Ba3FeTa2O9 [P-3m1], +1.5% biaxial strain in the (0001) plane; r2SCAN+rVV10 (remark: doubtful: the gap is so narrow that the bands may be crossed or inverted); calculated band gap: 0.03 eV
YBO3 (yttrium borate) [R-3c, no. 167]; rSCAN; calculated band gap: 5.80 eV
LiAg2SbSe4 [I-4, no. 82]; r2SCAN0; calculated band gap: 2.20 eV
SrMg3PbN4 [Cm, no. 8]; CAM-B3LYP; calculated band gap: 4.24 eV
CdI2-type titanium ditelluride, [11-20] axis strained uniaxially by +1%; HISS; calculated band gap: 0.00 eV; vs expt.: unstrained TiTe2 (P-3m1): band gap 0 eV (metallic, no gap)
tetragonal CHN, at a pressure of 3 GPa; HSE06+D3; calculated band gap: 7.90 eV
AuCuZn2 [Pmmn, no. 59], (001) biaxial strain, ε_∥ = -2.4%, ε_⊥ = 0; DFT-HSE06; calculated band gap: 0.00 eV
thiospinel CuRh2S4; DFT-HSE06; calculated band gap: 0.00 eV; vs expt.: band gap 0 eV (a metal, no gap)
urea (CH4N2O) [P-421m], at 4 GPa; HISS; calculated band gap: 7.71 eV; vs expt.: CH4N2O (P-421m) at ambient pressure: optical gap 6.18 eV (optical data)
K4InBrCl4 [Cm, no. 8]; GLLB-SC; calculated band gap: 5.23 eV
Ta3Ti3Ir2 [R32, no. 155], at the lattice parameters of Zr3Ti3Ir2; HISS; calculated band gap: 0.00 eV
MgScRhPt [P4/nmm]; DFT-HSE06; calculated band gap: 0.00 eV
W2C (ditungsten carbide) [Pnma, no. 62]; DFT-r2SCAN; calculated band gap: 0.00 eV; vs expt.: W2C (orthorhombic, Pbcn): band gap 0 eV (metallic, no gap)
LaNiRhSn2 [P4/nmm], -1.5% biaxial strain in the (001) plane; DFT-PBEsol; calculated band gap: 0.00 eV
HfSn2SSe5 [P3m1, no. 156], [1-100] axis strained uniaxially by -0.75%; B1WC; calculated band gap: 1.39 eV
CoSbTe [Pmn21, no. 31], at the lattice parameters of IrSbTe; WC; calculated band gap: 0.00 eV
AgZn2GaS4 [C2, no. 5]; PBEsol+D3(BJ); calculated band gap: 1.13 eV
Ti5In4Si [P4/mmm, no. 123]; OFR2; calculated band gap: 0.00 eV
NbMo3S2Se6 [P-6m2, no. 187]; HSE06+D3(BJ); calculated band gap: 0.00 eV
CrAlF6 [P4/mmm], spins 120° spiral; PBEsol+U; calculated band gap: 3.23 eV
Ba2CoZnN [P4/mmm]; DFT-PBEsol; calculated band gap: 0.00 eV
Bi3Se4 [R-3m, no. 166]; DFT-HSE06; calculated band gap: 0.00 eV
C12H12Br2Cl2CuN2 [P-1, no. 2], -1.5% (001) biaxial strain; HSE06+D3; calculated band gap: 2.89 eV
Eu2MgZnAl6 [C222, no. 21]; PBEsol+SOC; calculated band gap: 0.00 eV